Calculated properties

compound & space group & case & experimental value & functional & remark & result \\
\hline
NaSbTi2O6 & C2/m & - & - & PBEsol+U & - & calculated band gap E$_g$ 2.37 eV \\
R-Nb2O5 & C2/m & +5.4% shear strain between [010] and [001] & unstrained Nb2O5 (orthorhombic, Pbam): band gap 3.5 eV & HSE06 & - & calculated direct band gap 4.402 eV \\
TaNbN & P4/nmm & - & - & PET-OMAD-S (machine-learned potential) & - & heat of formation -0.86 eV atom⁻¹ \\
Cd$_4$HgSSe$_4$ & R3m & (0001) in-plane biaxial strain of -0.8% & - & PET-MAD-S 1.6 (machine-learned potential) & - & energy difference ΔE with respect to the unstrained lattice 0.895 meV atom⁻¹; average in-plane stress (tensile positive) -0.628 GPa \\
Ir3Zn & Pmmm & - & - & BEEF-vdW & - & mean atomic volume 14.5 A^3/atom \\
AlNbO$_4$ & Pnc2 & - & - & vdW-DF-cx & - & mean atomic volume 10.1 A^3/atom \\
La2ScAg & P4mm & - & - & PET-OMat-S (machine-learned potential) & - & lowest zone-center optical phonon frequency (negative if imaginary) 65.03 cm-1 \\
ZrTa$_2$GaC$_2$ & P6$_3$mc & - & - & MACE-MPA-0 (machine-learned potential) & - & mean atomic volume 13.8 A^3/atom \\
Mg$_2$Pb$_4$S$_3$Se$_3$ & Cm & - & - & rev-vdW-DF2 & doubtful: it includes the strain energy of another functional's geometry & heat of formation -0.83 eV atom⁻¹ \\
ordered YSb$_{0.2}$As$_{0.8}$ & Immm & - & - & LDA & - & average DOS within approximately ±0.2 eV of the Fermi level 0.127 states/eV per atom \\
Cd2ZnTe3 & P3m1 & +0.5% biaxial strain in the (0001) plane & - & HSE06 & - & ε$_{zz}$ (z normal to the (0001) plane) -0.352 % \\
Ti3GaC & Cmcm & -0.8% uniaxial strain along [001] & - & r2SCAN & - & mean atomic volume 14.0 A^3/atom \\
Sc$_2$TiAl & Fm$\bar{3}$m & - & - & PBEsol & - & mean atomic volume 19.6 A^3/atom \\
SrCu$_3$O$_4$ & Cmmm & - & - & HSE06 & doubtful: it includes the strain energy of another functional's geometry & heat of formation -1.27 eV atom⁻¹ \\
ZnV$_2$O$_6$ & Amm2 & under an applied pressure of 4 GPa & ZnV2O6 (C2) at ambient pressure: density 4350 kg/m³, or 4.35 g/cm³ & r2SCAN & - & lattice parameter a 5.090 angstrom; b 5.342 angstrom; cell length c 9.319 angstrom; theoretical density 3.451 g/cm^3; avg. NN distance r$_{NN}$ 1.736 angstrom; d$_{min}$(V–first shell) 1.572 angstrom \\
ordered AlP$_{0.75}$Sb$_{0.25}$ & Amm2 & uniaxial strain ε = -2.4% along [100] & - & PBEsol & without LO-TO splitting & maximum zone-center phonon frequency (no LO-TO splitting) 432 cm-1 \\
AsB$_3$O$_6$ & C2 & - & - & PET-OMAD-S (machine-learned potential) & without LO-TO splitting & maximum zone-center phonon frequency (no LO-TO splitting) 1464 cm-1 \\
ordered Ge$_{0.6}$Si$_{0.4}$ & R$\bar{3}$m & (0001) in-plane biaxial strain of +3% & - & Tersoff (force field) & - & mean atomic volume 22.6 A^3/atom \\
rhombohedral BaTiO3 & R3m & +2.25% uniaxial strain along [11-20] & unstrained BaTiO3 (R3m): highest zone-centre phonon 522 cm⁻¹ (single crystal, Raman scattering) & PBEsol & without LO-TO splitting & maximum zone-center phonon frequency (no LO-TO splitting) 523 cm-1 \\
CrC$_4$ & P4/mnc & - & - & PET-OMat-S (machine-learned potential) & - & isotropic shear modulus μ (Hill approximation) 42.05 GPa; Hill Young's modulus E$_H$ 113.3 GPa; highest zone-center phonon frequency of the computed cell 1444 cm-1; Poisson's ratio (Hill) 0.347; polycrystalline longitudinal sound velocity 7.074 km/s; isotropic aggregate V$_S$ 3.421 km/s \\
ZrAu$_2$In & Pmmm & at the lattice parameters of ZrIr$_2$In & - & r2SCAN & - & average DOS within approximately ±0.2 eV of the Fermi level 0.519 states/eV per atom; mean Fermi speed 5.828 10⁵ m/s; direction-averaged ω$_p$ 5.989 eV; (ρλ)_avg over directions 9.700 10⁻¹⁶ Ω m² \\
In$_2$Al$_2$N$_3$As & C2 & - & - & r2SCAN & - & heat of formation -0.60 eV atom⁻¹ \\
PtNiAl$_2$ & I$\bar{4}$m2 & - & - & vdW-DF & - & mean atomic volume 14.1 A^3/atom \\
SnTaNbO$_6$ & Cm & +1% biaxial strain in (001), no Poisson relaxation & - & r2SCAN & without LO-TO splitting & maximum zone-center phonon frequency (no LO-TO splitting) 852 cm-1 \\
skippenite (Bi2Se2Te) & R-3m & +1.5% biaxial strain in the (0001) plane & unstrained Bi2Se2Te (R-3m): volume 29.43 Å³/atom (diffraction) & PET-OMat-S+D3(BJ) (machine-learned potential) & - & mean atomic volume 30.2 A^3/atom \\
alpha-Bi$_2$Te$_3$ & - & uniaxial strain ε = -3.6% along [1$\bar{1}$00] & - & rVV10 & - & energy difference ΔE with respect to the unstrained lattice 6.565 meV atom⁻¹; σ (uniaxial, tension positive) -1.600 GPa \\
ScZr2MgN & P4/mmm & +0.8% biaxial strain in the (001) plane & - & HISS & - & lowest zone-center optical phonon frequency (negative if imaginary) 193.6 cm-1 \\
Zr2Co2NiIr & C2/m & - & - & HSE06 & - & heat of formation -0.21 eV atom⁻¹ \\
Sn$_2$Te$_5$ & C2/m & - & - & HSE06 & - & calculated direct band gap 0.939 eV; m$_h$* (harmonic average over directions) 0.133 mₑ \\
MgZn4SeTe4 & Imm2 & - & - & PBEsol & - & effective mass of electrons 0.10 mₑ \\
SnGe$_2$Si$_3$N$_8$ & R$\bar{3}$m & - & - & LDA & - & m$_h$* (harmonic average over directions) 1.125 mₑ; isotropic shear modulus μ (Hill approximation) 201.1 GPa; Hill Young's modulus E$_H$ 477.0 GPa; C11 558.7 GPa; C12 126.4 GPa \\
AgCuAl$_2$ & Pmmm & - & - & r2SCAN & doubtful: it includes the strain energy of another functional's geometry & heat of formation -0.07 eV atom⁻¹ \\